- Ga3Al2InSb6 (space group Cm): DFT (PBEsol) a-axis length 6.216 Å, unit-cell parameter b 16.79 Å, lattice constant c 6.204 Å, density 6.529 g/cc, mean nearest-neighbour distance 2.823 Å, conventional-cell β 119.4 degrees
- CdGeP$_2$ (space group #160), (0001) plane strained biaxially by -1.5%: DFT-LDA (remark: doubtful) mean Fermi velocity ⟨v$_F$⟩ 3.862 10⁵ m/s
- SnSiSe$_4$ (space group #164): DFT-LDA density 3.024 g/cc, mean nearest-neighbour distance 2.535 Å, a-axis length 5.642 Å, lattice constant c 18.43 Å, average Se-site bond length (first coordination sphere) 2.619 Å
- TiNbCo6 (space group P4/mmm), +2% uniaxial strain along [001]: DFT (PBEsol) mean strain normal to the load axis -0.673 %
- Al$_3$GaS$_6$ (space group #146), [0001] axis strained uniaxially by +2.25%: WC E$_{strain}$ 4.018 meV/atom, applied uniaxial stress (σ > 0 for tension) 3.254 GPa
- monoclinic NaNiO$_2$: LDA+U (remark: not the ground state) largest local spin magnetic moment μ$_{spin}$ 0.939 μB; vs experiment: ordered moment = 1 μB (monoclinic Jahn-Teller distorted layered structure, powder, for Ni, neutron diffraction)
- Sr$_2$HfTiO$_6$ (space group #225), (111) plane strained biaxially by +0.8%: DFT (PBE) a-axis length 8.104 Å, density 6.211 g/cc, mean nearest-neighbour distance 2.160 Å, distance from oxygen to the closest atom in its first coordination shell 1.978 Å, largest O–ligand distance in the first coordination shell 2.074 Å, relative change in the (111) interplanar spacing -0.573 %
- Mg$_3$ZnSe$_4$ (space group #156): PET-OMAD-S (machine-learned potential) ΔH$_f$ -1.1 eV atom⁻¹
- zinc blende ZnSe, (111) plane strained biaxially by -1%: DFT (PBE) (remark: without LO-TO splitting) top zone-centre optical mode 201 cm⁻¹; vs experiment: unstrained ZnSe (zincblende, F-43m): highest zone-centre phonon = 207 cm⁻¹ (Raman scattering)
- TaNb$_2$P$_3$ (space group #38): optB88-vdW DOS within ~0.2 eV of E$_F$ 0.249 states/eV per atom
- Pb$_2$ZrTiO$_6$ (space group #123), at p = 5 GPa: DFT (PBEsol) reciprocal of the direction-averaged inverse hole effective mass 0.409 m_e
- vacancy-ordered double perovskite Cs$_2$SnI$_6$, [111] axis strained uniaxially by +2%: DFT (PBE) (remark: without LO-TO splitting) top zone-centre optical mode 150 cm⁻¹
- InGa$_2$As$_3$ (space group #119), (001) plane strained biaxially by -1.2%: GFN1-xTB (tight binding) E$_{strain}$ 1.677 meV/atom, average in-plane stress (tensile positive) -0.926 GPa
- Gd$_2$CuO$_4$ (space group #139): WC net magnetization 2.0 μB/atom
- Ga$_2$AlAs$_3$ (space group #156), (10$\bar{1}$0) plane strained biaxially by -1.6%: DFT (PBE) (remark: without LO-TO splitting) top zone-centre optical mode 366 cm⁻¹
- MgVAsO$_6$ (space group #8), [001] axis strained uniaxially by +1.5%: DFT (PBEsol) electron effective mass 2.84 m_e